First-principles data

According to r2SCAN, LaEuSi4 (space group I-4m2) has a formation energy per atom of -0.64 eV atom⁻¹. According to rev-vdW-DF2, the barium lead oxide BaPb₂O₃ (space group Cm, No. 8) has a cell volume per atom of 19.6 Å³ per atom. Measurements on LaBr3 (P63/m) find a band gap of 5.9 eV. According to HSE06, lanthanum bromide (space group R3̄, No. 148) has a calculated energy band gap of 5.20 eV. According to PBE, intermetallic PaUV (space group P6₃/mmc, No. 194) has a formation energy per atom of 0.07 eV atom⁻¹. According to r2SCAN, Li₂CuBN₂ (space group P3̄m1, No. 164) has a cell volume per atom of 11.7 Å³ per atom. According to HSE06, dicalcium aluminate (space group Pmc2₁, No. 26) has a calculated energy band gap of 5.10 eV. At the PBE level, NaIrPtB2 (space group Fdd2) shows a net magnetic moment μ of 0.00 μ_B/atom. At the HSE06 level, NaLuF4 (space group P4/mmm) shows a calculated energy band gap of 8.94 eV. At the PBEsol+DMFT at 600 K, paramagnetic level, the manganese titanium iodide MnTi₂I₆ (space group P3̄1m, No. 162) (double counting: following, kelvin: 600) shows a largest long-lived local moment along one axis in paramagnetic DMFT of 4.9 μB and a largest equal-time local moment along one axis in DMFT of 4.88 μB. According to r2SCAN+D4, TaN₂H (space group Pnma, No. 62) has a cell volume per atom of 8.5 Å³ per atom. According to r2SCAN+rVV10, the thallium silver telluride Tl₃AgTe₂ (space group P2₁/m, No. 11) has a bulk modulus K of 29 GPa. At the r2SCAN+U level, the copper cobalt fluoride CuCoF₆ (space group I4/m, No. 87) shows a calculated energy band gap of 1.15 eV. At the r2SCAN+rVV10 level, the thallium gadolinium telluride Tl₄GdTe₃ (space group I4/mcm, No. 140) shows a formation energy per atom of -0.62 eV atom⁻¹. At the r2SCAN+rVV10 level, the magnesium iron tin oxide MgFeSn₆O₈ (space group C2/m, No. 12) (non-spin-polarized) shows a formation energy per atom of -1.51 eV atom⁻¹. According to r2SCAN+rVV10, Li3LaAs2 (space group P-3m1) has a crystal density of 4.49 g/cm^3, a formation energy ΔEcp relative to the most competing phases of -22 meV atom⁻¹ and a cohesive energy Ec of 3.71 eV atom⁻¹. At the r2SCAN+U level, the chromium vanadium oxide Cr₃V₃O₁₀ (space group P1̄, No. 2) shows a crystal density of 4.83 g/cm^3. At the PBE level, intermetallic TiV₃ (space group Fm3̄m, No. 225) shows a net magnetic moment μ of 0.00 μ_B/atom. At the r2SCAN+rVV10 level, Cs₂TiI₂Br₄ (space group I4/mmm, No. 139) shows a cell volume per atom of 36.2 Å³ per atom. At the PBEsol+U+V level, nickel(III) oxide (space group R3̄, No. 148) (element: Ni) shows an average U value from linear response theory of 9.77 eV, a metal–ligand Hubbard ⟨V⟩ (LR) of 1.32 eV and a fraction of d character at the top of the valence band in PBEsol+U+V of 12 %. According to r2SCAN, NaCuF4 (space group P21/c) has a net magnetic moment μ of 0.00 μ_B/atom. When BaPt (P63/mmc) is measured, the volume is 30.01 Å³/atom (293 K, diffraction). At the PBE level, intermetallic BaPt (space group Pm3̄m, No. 221) shows a cell volume per atom of 28.5 Å³ per atom. Experiment gives MgAl2O4 (Fd-3m) a bulk modulus of 194 GPa (spinel, K' fixed at 4, high-pressure X-ray diffraction). According to r2SCAN, magnesium aluminate spinel has a bulk modulus K of 201 GPa. At the r2SCANh level, the cadmium hafnium tin oxide Cd₂HfSnO₆ (space group R3, No. 146) shows a formation energy per atom of -2.19 eV atom⁻¹. At the PBE level, HoCdIO₆ (space group P3̄1c, No. 163) (remark: 4f moments left out) shows a net magnetic moment μ of 0.00 μ_B/atom.